Within HSE06+D3(BJ), ZrMo2S8 [P-3m1] is found to have a volume of 24 Å³ per atom. Within r2SCAN, Sn<sub>2</sub>Rh [Pnma, No. 62] is found to have a volume of 20 Å³ per atom. When Sn2Rh (I4/mcm) is measured, the volume is 19.25 Å³/atom (diffraction). SnHfCa<sub>3</sub>O<sub>7</sub> [I4mm, No. 107] was studied in r2SCAN, where its volume equals 14 Å³ per atom. PtCaGe<sub>2</sub> [R-3m, No. 166] was studied in PBEsol, where its volume equals 20 Å³ per atom. Ni<sub>9</sub>ScMg<sub>2</sub> [R-3m, No. 166] ((0001) plane strained biaxially by -1%) was studied in PET-OMat-S (machine-learned potential), where its volume equals 13 Å³ per atom. Within PBEsol, TaHf<sub>3</sub>C<sub>2</sub>N<sub>2</sub> [R-3m, No. 166] is found to have a volume of 11 Å³ per atom. Within PBEsol, BiCeTe [P4/nmm, No. 129] ((100) plane strained biaxially by -3%) is found to have a volume of 29 Å³ per atom. Co5Pd2 [Immm] (spins ferromagnetic) was studied in PBEsol, where its volume equals 12 Å³ per atom. Cu<sub>7</sub>Pd<sub>3</sub> [C2/m, No. 12] (ε_[001] = +1.2%, uniaxial) was studied in MACE-MPA-0 (machine-learned potential), where its volume equals 13 Å³ per atom. Within rSCAN, AgF2H [R-3m] (+2% biaxial strain in the (0001) plane) is found to have a volume of 14 Å³ per atom. Mg<sub>2</sub>PbSnSe<sub>2</sub>Te<sub>2</sub> [P3m1, No. 156] ((0001) plane strained biaxially by -1%) was studied in r2SCAN, where its volume equals 32 Å³ per atom. Within PBEsol, SnZrSi<sub>4</sub>CGe<sub>5</sub> [R3, No. 146] is found to have a volume of 20 Å³ per atom.